Within PBE+D3(BJ), Nb3ReS4Se4 in #156 ((0001) biaxial strain, ε = +2%) is found to have a V/N of 20.1 Å³ per atom.
CGe3Si2 in #156 was studied in PET-OMat-S (machine-learned potential), where its V/N equals 18.6 Å³ per atom.
chromium nitride (CrN) in #139 was studied in DFT-r2SCAN, where its V/N equals 8.9 Å³ per atom. When CrN (Fm-3m) is measured, the volume is 8.92 Å³/atom (diffraction).
germania (GeO2) in #56 was studied in CHGNet 0.3.0 (machine-learned potential), where its V/N equals 16.5 Å³ per atom. In experiments on GeO2 (P42/mnm), the volume is 9.26 Å³/atom (diffraction).
Within DFT-r2SCAN, AlN in Fm-3m (+1.6% biaxial strain in the (111) plane) is found to have a V/N of 8.4 Å³ per atom. In the lab, unstrained AlN (P63mc) shows a volume of 10.43 Å³/atom (diffraction).
Within DFT-PBEsol, Al2LuO6Ti in #123 is found to have a V/N of 9.5 Å³ per atom.
Within DFT (LDA), trigonal lithium niobate is found to have a V/N of 10.2 Å³ per atom. Experimentally, it has a volume of 10.62 Å³/atom (293 K, diffraction).
Within DFT-PBE, θ-Ni2Si in P63/mmc is found to have a V/N of 11.0 Å³ per atom. Experimentally, it has a volume of 10.51 Å³/atom (diffraction).
body-centered cubic sodium was studied in EAM (force field), where its V/N equals 39.5 Å³ per atom. As measured, Na (Im-3m) has a volume of 37.71 Å³/atom (5 K, diffraction).
Within vdW-DF-cx, C2GeO6 in #5 is found to have a V/N of 9.0 Å³ per atom.
Within PW91, L12 FeNi3 is found to have a V/N of 11.1 Å³ per atom. Experimentally, it has a volume of 11.14 Å³/atom (diffraction).
Within r²SCAN+SOC, half-Heusler yttrium platinum antimonide ((001) biaxial strain, ε = -2%) is found to have a V/N of 23.2 Å³ per atom. In the lab, unstrained YPtSb (F-43m) shows a volume of 23.05 Å³/atom (diffraction).
Within SCAN, TiHfSi2 in Pmmm is found to have a V/N of 15.9 Å³ per atom.
titanium orthosilicate (TiSiO4) in #65 ((010) biaxial strain, ε = +1.5%) was studied in PET-MAD-S 1.6 (machine-learned potential), where its V/N equals 9.3 Å³ per atom.
ordered HgTe0.5S0.5 in #166 was studied in CHGNet 0.3.0 (machine-learned potential), where its V/N equals 25.6 Å³ per atom.
α-bismuth(III) oxide ((010) biaxial strain, ε = -3%) was studied in DFT-PBEsol, where its V/N equals 15.8 Å³ per atom. In experiments on unstrained Bi2O3 (P21/c), the volume is 16.47 Å³/atom (diffraction).
Within DFT-r2SCAN, Ti2VCu3 in P3m1 (at 15 GPa) is found to have a V/N of 12.4 Å³ per atom.
CsLiH4SO5 in Cm was studied in DFT-PBE, where its V/N equals 13.3 Å³ per atom. Experimentally, it has a volume of 12.84 Å³/atom (diffraction).
gallium antimonide (GaSb) in #221 was studied in PET-MAD-S 1.6 (machine-learned potential), where its V/N equals 23.2 Å³ per atom.
PdAu in P4/nmm was studied in DFT-PBE, where its V/N equals 16.6 Å³ per atom.
Mn2Ni4ZnGe in C2/m (-1.2% uniaxial strain along [001]) was studied in DFT-PBEsol, where its V/N equals 11.5 Å³ per atom.
Hf3Se7TaTe in #156 (uniaxial strain ε = +3% along [0001]) was studied in rVV10, where its V/N equals 26.2 Å³ per atom.
Within TPSS, tin (Sn) in #194 is found to have a V/N of 36.1 Å³ per atom. When Sn (I41/amd) is measured, the volume is 27.05 Å³/atom (diffraction).
ordered In0.5Ga0.5S0.5Te0.5 in #69 (pressure: 1 GPa) was studied in DFT-r2SCAN, where its V/N equals 26.8 Å³ per atom.
tetragonal CoLa2O4 in #139 ((001)-layered antiferromagnetic order) was studied in DFT-PBE, where its V/N equals 13.4 Å³ per atom. Experiment gives CoLa2O4 (Cmce) a volume of 13.50 Å³/atom (diffraction).
AgBaCuO5Y in #99 was studied in PET-OMat-S (machine-learned potential), where its V/N equals 14.0 Å³ per atom.
Within DFT-PBE, S8Sn3Zr in #166 is found to have a V/N of 24.5 Å³ per atom.
Within PET-MAD-S 1.6 (machine-learned potential), Ga2AlSb3 in P3m1 is found to have a V/N of 29.1 Å³ per atom.
RuCo2NiSi8 in R3m (-2% uniaxial strain along [1-100]) was studied in DFT-PBE, where its V/N equals 13.4 Å³ per atom.
Within SevenNet-l3i5 (machine-learned potential), C5NbTa3Ti in #160 ((10-10) biaxial strain, ε = +2.25%) is found to have a V/N of 11.4 Å³ per atom.
Within WC, LAO (LaAlO3) in #156 (remark: doubtful: it relaxed to a cell whose proportions differ from the given one's by over 8%) is found to have a V/N of 12.9 Å³ per atom. Experimentally, LaAlO3 (Pm-3m) has a volume of 11.08 Å³/atom (diffraction).
Within PET-OMat-S (machine-learned potential), CN5Ti6 in #12 ((001) biaxial strain, ε = +1.5%) is found to have a V/N of 9.9 Å³ per atom.